DFT results

IrRuP2 in P21/m / DFT (r2SCAN) / G 62 GPa / Young's modulus E 169 GPa
ReCa9O9 in P4/nmm / DFT (r2SCAN) / surface energy γ of the lowest-energy face in its most stable termination 0.77 J/m^2 / electron work function for the energetically most favorable surface orientation and termination 0.98 eV
Cu7ZnTa7TcN16 in C2/m / DFT (r2SCAN) (remark: the magnetic order is undecided) / net spin moment 0.1 μB per atom
Zn6Cu12PbGe5S24 in C2, gap: own, wavelength: 589, thickness: 500 / r2SCAN with independent particles and r2SCANh's gap, where absorption reaches 1 per μm / photon energy at which the absorption coefficient reaches 1 μm⁻¹ 1.07 eV
wolframite-type nickel molybdate / hybrid DFT (HSE06) / calculated lowest direct bandgap 3.23 eV / calculated energy gap including spin-orbit interaction 3.15 eV [observed: band gap = 1.7 eV (polycrystal, 295 K, optical reflectance edge)]
GaRu3Y2 in R-3m / DFT (r2SCAN) / formation energy per atom -0.5 eV/atom
BaLuHO2 in P212121 / DFT (r2SCAN) / incompressibility 84 GPa
SnBa3SeS3 in R3m / hybrid DFT (HSE06) / calculated lowest direct bandgap 2.01 eV / calculated energy gap including spin-orbit interaction 1.93 eV
TiP2 (titanium diphosphide) in I4/mcm, (1 1 2) slab / DFT (r2SCAN) / specific surface energy 1.3 J/m^2
In2Se3 (diindium triselenide) in R-3c / r2SCAN+rVV10 / formation energy per atom -0.6 eV/atom [observed: In2Se3 (hexagonal): formation enthalpy = -343 kJ/mol]
(11-20) HgPd8K3 surface in R3m / r2SCAN+rVV10 / specific surface energy 1.1 J/m^2
(0 0 1) Pt4CsGe3 surface in P4/mmm / r2SCAN+rVV10 / work function Φ 1.3 eV